{"compound": "monoclinic Cu2MnSnSSe3", "space_group": "Cm", "method": "r²SCAN", "lattice parameter a [Å]": 8.044, "unit cell dimension b [Å]": 8.055, "length of lattice vector c [Å]": 6.907, "crystallographic density D_x [g/cm3]": 5.189, "mean nearest-neighbour distance [Å]": 2.373, "∠(a, c) of the conventional cell [deg]": 125.4}
{"compound": "cotunnite HfO2", "space_group": "Pnma", "system": "+2.4% biaxial strain in the (001) plane", "experiment": "unstrained HfO2 (tetragonal, P42/nmc): density = 10 g/cm³", "method": "r²SCAN", "lattice parameter a [Å]": 5.674, "unit cell dimension b [Å]": 3.396, "length of lattice vector c [Å]": 6.340, "crystallographic density D_x [g/cm3]": 11.45, "mean nearest-neighbour distance [Å]": 2.119, "shortest Hf nearest-neighbour distance [Å]": 2.116}
{"compound": "cubic intermetallic Pt7Ag", "space_group": "Fm-3m", "method": "r²SCAN", "lattice parameter a [Å]": 7.902, "crystallographic density D_x [g/cm3]": 19.83, "mean nearest-neighbour distance [Å]": 2.794}
{"compound": "triclinic Cu2HgBr3I", "space_group": "P1", "method": "HSE06", "lattice parameter a [Å]": 5.996, "unit cell dimension b [Å]": 5.990, "length of lattice vector c [Å]": 7.140, "crystallographic density D_x [g/cm3]": 5.426, "mean nearest-neighbour distance [Å]": 2.531, "Br–neighbour distance averaged over the 3 closest atoms [Å]": 2.556}
{"compound": "orthorhombic Rb3TaSe2Po2", "space_group": "Fmm2", "method": "PBEsol", "lattice parameter a [Å]": 11.37, "unit cell dimension b [Å]": 12.76, "length of lattice vector c [Å]": 8.838, "crystallographic density D_x [g/cm3]": 5.249, "mean nearest-neighbour distance [Å]": 2.848}
{"compound": "TaTe4", "space_group": "P4/mcc", "system": "-0.8% uniaxial strain along [001]", "experiment": "unstrained TaTe4 (P4/mcc): a = 6.51, c = 6.81 Å (powder X-ray diffraction)", "method": "r²SCAN", "lattice parameter a [Å]": 6.623, "length of lattice vector c [Å]": 6.860, "crystallographic density D_x [g/cm3]": 7.630, "mean nearest-neighbour distance [Å]": 2.888, "shortest Ta nearest-neighbour distance [Å]": 2.888, "maximum distance from Ta to its first-shell neighbors [Å]": 2.888}
{"compound": "rhombohedral K3TaSeTe3", "space_group": "R3m", "method": "r²SCAN", "lattice parameter a [Å]": 12.21, "length of lattice vector c [Å]": 7.080, "crystallographic density D_x [g/cm3]": 4.142, "mean nearest-neighbour distance [Å]": 2.805}
{"compound": "monoclinic SrZrAs2O8", "space_group": "C2/m", "method": "r²SCAN", "lattice parameter a [Å]": 8.452, "unit cell dimension b [Å]": 5.604, "length of lattice vector c [Å]": 7.600, "crystallographic density D_x [g/cm3]": 4.216, "mean nearest-neighbour distance [Å]": 1.782, "∠(a, c) of the conventional cell [deg]": 92.16}
{"compound": "triclinic ordered Zn1.5Hg0.5WO4", "space_group": "P1", "system": "-2.4% axial strain in the [001] direction", "method": "r²SCAN", "lattice parameter a [Å]": 4.814, "unit cell dimension b [Å]": 6.737, "length of lattice vector c [Å]": 6.817, "crystallographic density D_x [g/cm3]": 7.674, "mean nearest-neighbour distance [Å]": 1.898, "shortest Hg nearest-neighbour distance [Å]": 2.364}
{"compound": "orthorhombic Sc2Se2Te", "space_group": "Immm", "method": "r²SCAN", "lattice parameter a [Å]": 3.984, "unit cell dimension b [Å]": 5.376, "length of lattice vector c [Å]": 12.67, "crystallographic density D_x [g/cm3]": 4.595, "mean nearest-neighbour distance [Å]": 2.742, "shortest Se nearest-neighbour distance [Å]": 2.699}
{"compound": "zinc-blende GaSb", "space_group": "F-43m", "system": "at 1.5 GPa", "experiment": "GaSb (F-43m) at ambient pressure: density = 5.6 g/cm³; GaSb (zincblende, F-43m) at ambient pressure: a = 6.096 Å (298 K)", "method": "r²SCAN", "lattice parameter a [Å]": 6.080, "crystallographic density D_x [g/cm3]": 5.659, "mean nearest-neighbour distance [Å]": 2.633, "shortest Ga nearest-neighbour distance [Å]": 2.633, "maximum distance from Ga to its first-shell neighbors [Å]": 2.633, "volume change [%]": -2.587}
{"compound": "monoclinic bismuth(III) telluride", "space_group": "Cm", "experiment": "Bi2Te3 (tetradymite, R-3m): density = 7.73 g/cm³", "method": "r2SCAN+D3(BJ)", "lattice parameter a [Å]": 7.568, "unit cell dimension b [Å]": 4.374, "length of lattice vector c [Å]": 10.98, "crystallographic density D_x [g/cm3]": 7.517, "mean nearest-neighbour distance [Å]": 3.094, "Bi–neighbour distance averaged over the 6 closest atoms [Å]": 3.163}
{"compound": "CuPt-ordered Ga0.5Al0.5As", "method": "r²SCAN", "lattice parameter a [Å]": 4.012, "length of lattice vector c [Å]": 19.65, "crystallographic density D_x [g/cm3]": 4.485, "mean nearest-neighbour distance [Å]": 2.455, "shortest As nearest-neighbour distance [Å]": 2.453, "maximum distance from As to its first-shell neighbors [Å]": 2.459}
{"compound": "trigonal intermetallic CoPdAg2In", "space_group": "P3m1", "method": "r²SCAN", "lattice parameter a [Å]": 4.287, "length of lattice vector c [Å]": 5.727, "crystallographic density D_x [g/cm3]": 9.036, "mean nearest-neighbour distance [Å]": 2.670, "shortest In nearest-neighbour distance [Å]": 2.784, "maximum distance from In to its first-shell neighbors [Å]": 3.169}
{"compound": "Ag2Cu2TiTe4", "space_group": "I-42m", "system": "+1.5% biaxial strain in the (001) plane", "method": "HSE06", "lattice parameter a [Å]": 6.208, "length of lattice vector c [Å]": 12.85, "crystallographic density D_x [g/cm3]": 6.043, "mean nearest-neighbour distance [Å]": 2.655, "shortest Ti nearest-neighbour distance [Å]": 2.636, "maximum distance from Ti to its first-shell neighbors [Å]": 2.636}
{"compound": "tetragonal lithium orthoniobate", "space_group": "I4/mmm", "system": "under biaxial strain of -0.75% in the (110) plane", "method": "r²SCAN", "lattice parameter a [Å]": 4.098, "length of lattice vector c [Å]": 8.390, "crystallographic density D_x [g/cm3]": 4.190, "mean nearest-neighbour distance [Å]": 1.999, "shortest O nearest-neighbour distance [Å]": 1.909, "maximum distance from O to its first-shell neighbors [Å]": 2.286}